First-principles data

1. InGa<sub>3</sub>N<sub>2</sub>As<sub>2</sub> [Cmm2], neutral V<sub>Ga</sub> center (site 1 of 2), 32-atom simulation cell, with respect to the elemental phases: r²SCAN+SOC (remark: doubtful: it includes the strain energy of another functional's geometry) formation energy E<sub>f</sub> 1.6 eV
2. TaMo2S6 [Cm]: r²SCAN+D3(BJ)-ATM density of electronic states g(E) within roughly 0.2 eV on either side of the Fermi level 0.274 states/eV per atom
3. BeZnSn<sub>2</sub>As<sub>4</sub> [I-4], (100) surface plane, 5.7 Å thick film: DFT-HSE06 calculated E<sub>g</sub>^dir 1.334 eV
4. AgCu<sub>2</sub>SnSe<sub>4</sub> [I-42m], Mn<sub>Sn</sub> center, 1/4 substitution: DFT-HSE06 M<sub>tot</sub> per cell 0.342 μB, largest on-site spin moment 4.167 μB
5. La<sub>3</sub>Ni<sub>2</sub>IrZn<sub>3</sub> [P-6]: MS-B86bl E<sub>f</sub> -0.4 eV/atom
6. CuAl<sub>8</sub> [I4/mmm]: OFR2 calculated E<sub>g</sub> 0.0 eV
7. orthorhombic CuGeO<sub>3</sub>: rev-vdW-DF2 volume per atom 12 Å³ per atom; vs observed: volume 11.98 Å³/atom (diffraction)
8. triclinic IrTe<sub>2</sub>: DFT-r2SCAN E<sub>f</sub> -0.3 eV/atom
9. BaCuPS4 [I-4], (100) surface, 13.5 Å film: DFT-r2SCAN E<sub>vac</sub> − E<sub>CBM</sub> 2.6 eV
10. VSnPt<sub>2</sub>Se<sub>8</sub> [C2/m], freestanding sheet, layer number N = 1: r²SCAN+rVV10 work function Φ 5.9 eV
11. ZrPd<sub>5</sub>Ag<sub>2</sub> [I4/mmm]: PET-MAD-S 1.6 (machine-learned potential) E<sub>f</sub> -0.5 eV/atom
12. LiP [P2<sub>1</sub>/c], (010) surface plane, 12.3 Å thick film: DFT-PBEsol work function Φ 4.3 eV
13. KRb3Al4As4O2 [P1]: PBEsol+D3(BJ) (remark: doubtful: it includes the strain energy of another functional's geometry) E<sub>f</sub> -1.2 eV/atom
14. TiNb3C2N2 [I4/mmm], neutral N interstitial, 32-atom cell, from the pure elements: OFR2 (remark: doubtful: it includes the strain energy of another functional's geometry) formation energy E<sub>f</sub> 3.0 eV
15. Cd<sub>2</sub>SnO<sub>4</sub> [Pbam], Ge<sub>Sn</sub> center, 1/4 substitution: PET-OMat-S (machine-learned potential) ΔE<sub>sub</sub> 0.3 eV
16. GaB<sub>3</sub>N<sub>3</sub>P [P3m1]: DFT-r2SCAN volume per atom 9 Å³ per atom
17. NbNi3 [R-3m]: r²SCAN+rVV10 density of electronic states g(E) within roughly 0.4 eV on either side of the Fermi level 0.755 states/eV per atom
18. Rh2O3(II)-type Ga<sub>2</sub>O<sub>3</sub>, (100) surface plane, 11.0 Å thick film: DFT-HSE06 calculated E<sub>g</sub>^dir 4.096 eV; vs observed: bulk Ga2O3 (β, C2/m): smallest direct gap 4.9 eV (ARPES)
19. Pd<sub>3</sub>Ni<sub>3</sub>In<sub>14</sub> [R3m], Pb<sub>In</sub> center (next to 4 In and 3 Ni), 1/28 substitution: DFT-r2SCAN unit-cell parameter a 13.24 Å, lattice constant c 8.103 Å, average bond length at the dopant site (7 nearest neighbors) 2.939 Å, relative change in volume per atom 0.593 %
20. MgPb<sub>4</sub>S<sub>4</sub>Se [C2/m], (100) surface plane, 11.8 Å thick film: DFT-r2SCAN calculated E<sub>g</sub>^dir 1.554 eV
21. AlVO<sub>4</sub> [P2/c]: DFT-HSE06 unit-cell parameter a 4.339 Å, lattice parameter b 5.342 Å, lattice constant c 4.668 Å
22. Zr2Rh2Ag [P4/mbm], Ti substituting for Zr, 1 in 12: DFT-HSE06 density of electronic states g(E) within roughly 0.4 eV on either side of the Fermi level 0.500 states/eV per atom
23. Nb<sub>2</sub>BAs [P6<sub>3</sub>/mmc], (11-20) surface plane, 6.7 Å thick film: DFT-HSE06 calculated E<sub>g</sub> 0.0 eV
24. tetragonal zircon BiVO4 [I41/amd]: DFT-HSE06 calculated largest eigenvalue gap in the neighborhood of the Fermi level 3.714 eV, calculated energy gap between occupied and unoccupied states 3.714 eV
25. rocksalt ScS [Fm-3m], Sn<sub>Sc</sub> center, 1/16 substitution: AM05 density of electronic states g(E) within roughly 0.4 eV on either side of the Fermi level 0.516 states/eV per atom
26. Co<sub>2</sub>HfSi<sub>2</sub> [I4/mmm], As<sub>Co</sub> center, 1/10 substitution: DFT-r2SCAN density of electronic states g(E) within roughly 0.4 eV on either side of the Fermi level 0.516 states/eV per atom
27. BaNiSi, (001) surface slab, thickness t ≈ 8 Å (ordered-cell indices), Ge substitution at the outermost Si sites: DFT-PBEsol density of electronic states g(E) within roughly 0.2 eV on either side of the Fermi level 0.870 states/eV per atom
28. Ba2Ag2AsSb [P-6m2], (11-20) surface, 9.4 Å film: DFT (LDA) ionization potential (IP) 3.8 eV
29. Cu<sub>7</sub>GaSi<sub>2</sub> [I4/mmm], Pb<sub>Ga</sub> center, 1/5 substitution: DFT-PBEsol density of electronic states g(E) within roughly 0.4 eV on either side of the Fermi level 0.300 states/eV per atom
30. Mn<sub>3</sub>Fe<sub>4</sub> [R3], Ni<sub>Fe</sub> center (site 2 of 2), 1/20 substitution: DFT-HSE06 density of electronic states g(E) within roughly 0.4 eV on either side of the Fermi level 0.367 states/eV per atom, spin polarization ratio near the Fermi energy -26.02 %, M<sub>tot</sub> per cell 119.3 μB, largest on-site spin moment 4.115 μB
31. MnV2Co4Ga [I4mm]: PBEsol+DMFT maximum dynamically screened moment of a d shell in the paramagnetic state 3.321 μB, largest instantaneous d-electron local moment 3.530 μB
32. Sc<sub>4</sub>Ga<sub>2</sub>O [I4/mmm], (100) surface plane, 10.4 Å thick film: SOGGA work function Φ 3.1 eV